Calculated properties

| Formula | Space group | System | measured | Functional | Remark | Computed optical gap [eV] |
|---|---|---|---|---|---|---|
| iridarsenite (iridium diarsenide) | - | geometry optimized with r2SCAN | optical gap 1.0 eV (arsenopyrite type, powder, 298 K, approximate value, diffuse reflectance) | G0W0 and the Wannier-Mott model, for the lowest exciton, which may be dark or indirect | estimated for the indirect exciton, with the direct one at 1.52 eV, and with the binding by the Wannier–Mott model | 1.20 |
| I6Pb5S2 | C2/m | geometry: r2SCAN-rVV10 | optical gap 2.0 eV (approximate value, reflection spectra) | G0W0 and the Wannier-Mott model, for the lowest exciton, which may be dark or indirect | with the binding by the Wannier–Mott model | 2.71 |
| chalcopyrite silver aluminum telluride | - | geometry: r2SCAN-rVV10 | band gap 2.2 eV (chalcopyrite) | G0W0 and the Wannier-Mott model, for the lowest exciton, which may be dark or indirect | with the binding by the Wannier–Mott model | 2.29 |
| defect stannite HgIn2Te4 | - | geometry: r2SCAN-rVV10 | band gap 0.9 eV (defect stannite, single crystal, 300 K, direct, E perpendicular to c, electroreflectance) | r²SCAN+rVV10 with independent particles and G0W0's gap, where absorption reaches 1 per μm | - | 1.40 |
| Ga2GeNa2S6 | Fdd2 | geometry optimized with r2SCAN | band gap 3.29 eV (orthorhombic) | G0W0 and the Bethe-Salpeter equation, for the lowest exciton, which may be dark or indirect | - | 4.04 |
| BaS2Sn | P21/c | geometry: r2SCAN-rVV10 | band gap 2.4 eV (monoclinic) | G0W0 and the Wannier-Mott model, for the lowest exciton, which may be dark or indirect | estimated for the indirect exciton, with the direct one at 2.80 eV, and with the binding by the Wannier–Mott model | 2.65 |
| tetragonal yttrium phosphate | - | geometry optimized with r2SCAN | optical gap 8.55 eV (powder, 7 K, exciton peak in VUV luminescence excitation spectrum) | G0W0 and the Bethe-Salpeter equation, for the lowest exciton, which may be dark or indirect | - | 8.14 |
| rhombohedral antimony triiodide | - | geometry: r2SCAN-rVV10 | band gap 2.2 eV | G0W0 and the Wannier-Mott model, for the lowest exciton, which may be dark or indirect | with the binding by the Wannier–Mott model | 2.83 |
| dicalcium germanide | Pnma | geometry optimized with r2SCAN | - | r²SCAN with independent particles and HSE06's gap, where absorption reaches 1 per μm | - | 1.16 |
| lithium metasilicate | Cmc21 | geometry optimized with r2SCAN | - | r²SCAN with independent particles and HSE06's gap, where absorption reaches 1 per μm | by direct transitions alone, 0.64 eV above the indirect gap | 7.82 |
| NaV2O5 | Pmmn | on the r2SCAN+U structure | optical gap 0.9 eV (single crystal, 300 K, ellipsometry) | r²SCAN+U with independent particles and G0W0's gap, where absorption reaches 1 per μm | - | 1.83 |
| wurtzite gallium nitride | P63mc | geometry optimized with r2SCAN | band gap 3.44 eV (hexagonal, 298 K) | r²SCAN with independent particles and G0W0's gap, where absorption reaches 1 per μm | - | 3.52 |
| alpha-cesium chloride | Pm-3m | geometry: r2SCAN-rVV10 | band gap 8.2 eV | r²SCAN with spin-orbit coupling, by independent particles and with the shift to HSE06's gap, where absorption reaches 1 per μm | - | 6.67 |
| thenardite (sodium sulfate) | - | geometry optimized with r2SCAN | - | r²SCAN with independent particles and G0W0's gap, where absorption reaches 1 per μm | - | 10.37 |
| KGaSnSe4 | I222 | on the r2SCAN+rVV10 structure | KGaSnSe4 (γ, cubic, Pa-3): band gap 2.1 eV | r²SCAN+rVV10 with independent particles and HSE06's gap, where absorption reaches 1 per μm | - | 3.15 |
| Ag5SbS4 | Cmc21 | on the r2SCAN structure | band gap 1.6 eV (stephanite) | r²SCAN with independent particles and HSE06's gap, where absorption reaches 1 per μm | - | 1.75 |
| monoclinic germanium phosphide | C2/m | geometry: r2SCAN-rVV10 | band gap 0.9 eV | r²SCAN+rVV10 with independent particles and HSE06's gap, where absorption reaches 1 per μm | by direct transitions alone, 0.52 eV above the indirect gap | 1.63 |
| cadmium germanium phosphide chalcopyrite | - | geometry optimized with r2SCAN | band gap 1.7 eV (single crystal, absorption edge and electroreflectance) | G0W0 and the Wannier-Mott model, for the lowest exciton, which may be dark or indirect | with the binding by the Wannier–Mott model | 1.64 |
| mercuric chloride | Pnma | geometry: r2SCAN-rVV10 | band gap 4.4 eV | r²SCAN+rVV10 with independent particles and HSE06's gap, where absorption reaches 1 per μm | - | 4.57 |
| bytízite (Cu3SbSe3) | - | geometry optimized with r2SCAN | band gap 0.95 eV (powder, 295 K, optical absorption edge) | r²SCAN with independent particles and HSE06's gap, where absorption reaches 1 per μm | by direct transitions alone, 0.47 eV above the indirect gap | 1.79 |
| vacancy-ordered double perovskite cesium tin(IV) iodide | - | geometry: r2SCAN-rVV10 | - | G0W0 and the Wannier-Mott model, for the lowest exciton, which may be dark or indirect | with the binding by the Wannier–Mott model | 1.45 |
| CdCsTe3Tm | Cmcm | geometry: r2SCAN-rVV10 | band gap 2.01 eV (orthorhombic) | r²SCAN+rVV10 with independent particles and HSE06's gap, where absorption reaches 1 per μm | by direct transitions alone, 0.17 eV above the indirect gap; 4f levels left out | 2.37 |
| ZnSc2S4 | Fd-3m | on the r2SCAN structure | band gap 2.07 eV (powder, diffuse reflectance) | r²SCAN with independent particles and HSE06's gap, where absorption reaches 1 per μm | - | 2.71 |
| Tm2S3 | Ia-3 | on the r2SCAN structure | Tm2S3 (cubic): band gap 2.43 eV | G0W0 and the Wannier-Mott model, for the lowest exciton, which may be dark or indirect | with the binding by the Wannier–Mott model; 4f levels left out | 3.72 |
| silver indium telluride | I-42d | geometry: r2SCAN-rVV10 | band gap 0.96 eV | r²SCAN+rVV10 with independent particles and HSE06's gap, where absorption reaches 1 per μm | - | 1.09 |
| sylvite (potassium chloride) | - | geometry: r2SCAN-rVV10 | band gap 8.5 eV (NaCl type) | r²SCAN+rVV10 with independent particles and HSE06's gap, where absorption reaches 1 per μm | - | 6.61 |
| bismuth selenoiodide | Pnma | geometry: r2SCAN-rVV10 | optical gap 1.29 eV (roughly, at an unstated temperature, by diffuse reflectance, on a single crystal) | G0W0 and the Wannier-Mott model, for the lowest exciton, which may be dark or indirect | with the binding by the Wannier–Mott model | 2.29 |
| BrCsI2Pb | Pnma | geometry: r2SCAN-rVV10 | - | G0W0 and the Wannier-Mott model, for the lowest exciton, which may be dark or indirect | with the binding by the Wannier–Mott model | 3.13 |
| Ba3GeS5 | Pnma | geometry: r2SCAN-rVV10 | band gap 3.0 eV (orthorhombic, single crystal) | r²SCAN+rVV10 with independent particles and HSE06's gap, where absorption reaches 1 per μm | by direct transitions alone, 0.17 eV above the indirect gap | 3.34 |
| zinc-blende ZnSe | - | geometry optimized with r2SCAN | band gap 2.6 eV (0 K) | r²SCAN with independent particles and G0W0's gap, where absorption reaches 1 per μm | - | 2.78 |
| orthorhombic iodine | - | geometry: r2SCAN-rVV10 | band gap 1.24 eV | G0W0 and the Bethe-Salpeter equation, for the lowest exciton, which may be dark or indirect | estimated for the indirect exciton, with the direct one at 1.89 eV | 1.63 |
| chalcopyrite zinc tin arsenide | I-42d | geometry: r2SCAN-rVV10 | band gap 0.7 eV (polycrystal, thermal gap from Arrhenius slope of high-temperature conductivity) | r²SCAN+rVV10 with independent particles and G0W0's gap, where absorption reaches 1 per μm | - | 0.75 |